PBEsol gives Ba2AuN (space group R3m) a harmonic mean of the directional hole effective masses of 0.924 m₀, a shear modulus (VRH average) of 16.69 GPa, an E_Hill of 44.19 GPa, a second-order elastic constant C11 of 55.14 GPa and a second-order elastic constant C12 of 33.92 GPa.

PBEsol gives TaCu2Al (space group P4/mmm) a cell volume per atom of 13.6 Å³/atom.

r²SCAN predicts that Co3GaMg2 (space group R-3m) ((0001) plane strained biaxially by -1%) has an out-of-plane strain normal to (0001) of 0.409 %.

PET-MAD-S 1.6 (machine-learned potential) predicts that cubic Laves phase NaPt2 has a cell volume per atom of 17.6 Å³/atom. When it is measured, the volume is 17.45 Å³/atom (diffraction).